Task: estimate the GGA-PBEsol result for zinc-blende beryllium telluride (at 6 GPa).
Answer: ν (Hill average) 0.272, v_L (polycrystal) 5.056 km s⁻¹, aggregate shear-wave velocity V_S 2.828 km s⁻¹ and Debye temperature Θ_D from the average sound velocity 343.5 K

Task: estimate the GGA-PBEsol result for Al1 In1 O3 in R3m, #160 (biaxially strained by -1.5% in the (0001) plane).
Answer: out-of-plane strain normal to (0001) 1.213 %

Task: estimate the LDA result for K1 Rb1 Te1 in F-43m, #216.
Answer: theoretical E_g 1.95 eV

Task: estimate the PET-OMAD-S (machine-learned potential) result for PtCuAl in Imm2.
Answer: bulk modulus K 173 GPa

Task: estimate the GGA-PBEsol result for C2 Ge1 Zr1 in P3m1, #156 (remark: doubtful).
Answer: direction-averaged hole mass m_h (harmonic mean) 0.845 mₑ

Q: What does PET-OMat-S (machine-learned potential) give for V3CdN in Pm-3m (on the lattice of Ni3CdN)?
A: The v_L (polycrystal) is 7.304 km s⁻¹, the aggregate shear-wave velocity V_S is 3.259 km s⁻¹ and the Debye temperature Θ_D from the average sound velocity is 486.0 K.

Task: estimate the GGA-PBEsol result for TaN in P63/mmc.
Answer: bulk modulus K 365 GPa
When TaN (phase not stated) is measured, the bulk modulus is 288 GPa.

Q: What does r2SCAN+D3(BJ) give for Al1 B1 N2 in Pmc2_1, #26?
A: The theoretical smallest direct gap is 5.216 eV.

Task: estimate the r²SCAN result for Al2 Co1 Cu1 in Fm-3m, #225.
Answer: single-crystal elastic constant C44 127.4 GPa, direction-averaged ω_p 6.293 eV, orientation-averaged ρλ product 7.889 10⁻¹⁶ Ω m², ν (Hill average) 0.303, v_L (polycrystal) 6.612 km s⁻¹ and aggregate shear-wave velocity V_S 3.517 km s⁻¹

Q: What does GGA-PBEsol give for AlSb in F-43m (at 1 GPa)?
A: The lattice parameter a is 6.119 angstrom, the ρ_calc is 4.312 g/cm³, the ⟨d_NN⟩ is 2.650 angstrom, the shortest Al–neighbor distance in the first coordination shell is 2.650 angstrom, the maximum first-shell bond length around aluminum is 2.650 angstrom and the relative change in volume ΔV/V_0 is -1.756 %.
In the lab, AlSb (sphalerite, F-43m) at ambient pressure shows a = 6.136 Å (298 K) and a density of 4.218 g/cm³.

Q: What does PBEsol on HSE06 bands with spin–orbit coupling give for AlN in F-43m?
A: The orientation-averaged electron mobility at room temperature is 604.1 cm² V⁻¹ s⁻¹ and the directionally averaged hole mobility at room temperature is 26.51 cm² V⁻¹ s⁻¹.
Measurements on AlN (P63mc) find an electron mobility of 426 cm²/(V s) and a hole mobility of 14 cm²/(V s) (298 K).

Q: What does PET-MAD-S 1.6 (machine-learned potential) give for GaP (gallium phosphide)?
A: The average lattice thermal conductivity at room temperature is 95.50 W/(m·K) and the average lattice thermal conductivity of the isotopically pure crystal at room temperature is 104.8 W/(m·K).
As measured, GaP (F-43m) has a thermal conductivity of 77 W/(m K) (zincblende, 298 K).

Q: What does GGA-PBEsol give for As4 I1 K1 O6 in P6/mmm, #191?
A: The V/N is 18.5 A^3/atom.
As measured, it has a volume of 18.45 Å³/atom (diffraction).

Task: estimate the GGA-PBEsol result for rock-salt tantalum carbide in Fm-3m, #225 (at 16 GPa).
Answer: density of states N(E) averaged over approximately E_F ± 0.2 eV 0.298 states/eV per atom, Fermi velocity averaged over the Fermi surface 9.944 10⁵ m/s, direction-averaged ω_p 8.533 eV and orientation-averaged ρλ product 6.768 10⁻¹⁶ Ω m²
Experimentally, TaC (Fm-3m) at ambient pressure has a plasma energy of 7.9 eV (fit to optical phase data).

Task: estimate the GGA-PBEsol result for zinc-blende SiGe (biaxially strained by +1% in the (001) plane).
Answer: average electron effective mass 0.28 mₑ

Q: What does GGA-PBE give for D019 MoRh3 in P6_3/mmc, #194?
A: The density of states N(E) averaged over approximately E_F ± 0.2 eV is 0.808 states/eV per atom.

Task: estimate the GGA-PBEsol result for Cu (copper) (at 6 GPa).
Answer: lattice parameter a 3.528 angstrom, ρ_calc 9.609 g/cm³, ⟨d_NN⟩ 2.495 angstrom, shortest Cu–neighbor distance in the first coordination shell 2.495 angstrom, maximum first-shell bond length around copper 2.495 angstrom and relative change in volume ΔV/V_0 -3.309 %
In the lab, Cu (ccp, Fm-3m) at ambient pressure shows a density of 8.94 g/cm³ (293 K). In the lab, Cu (fcc, Fm-3m) at ambient pressure shows a = 3.615 Å.

Q: What does GGA-PBEsol give for antifluorite lithium selenide in Fm-3m, #225 (at 2 GPa)?
A: The average electron effective mass is 0.36 mₑ.

Q: What does GGA-PBEsol give for BeZnS2 in P3m1 (+1.5% biaxial strain in the (0001) plane)?
A: The bulk modulus K is 79 GPa.

Task: estimate the GGA-PBEsol result for Li3As in P63/mmc (+2% uniaxial strain along [0001]).
Answer: V/N 16.3 A^3/atom
In experiments on unstrained Li3As (P63/mmc), the volume is 16.27 Å³/atom (diffraction).

Q: What does PET-OMat-S (machine-learned potential) give for TiRu2Cu in P4/mmm?
A: The bulk modulus K is 205 GPa.

Task: estimate the GGA-PBEsol result for NaAs3 in R-3m (remark: doubtful: the cell is unstable against strain in DFT).
Answer: single-crystal elastic constant C11 3.83 GPa, single-crystal elastic constant C12 29.46 GPa, single-crystal elastic constant C13 11.03 GPa, single-crystal elastic constant C33 24.08 GPa and single-crystal elastic constant C44 1.50 GPa

Task: estimate the PET-OMAD-S (machine-learned potential) result for BaS3 (barium trisulfide) in P-42_1m, #113 (remark: without LO-TO splitting).
Answer: highest-frequency Γ mode without LO–TO splitting 460 cm^-1

Q: What does PET-OMAD-S (machine-learned potential) give for Al4 Co3 Os1 in Im-3m, #229?
A: The aggregate shear-wave velocity V_S is 3.862 km s⁻¹ and the Debye temperature Θ_D from the average sound velocity is 558.5 K.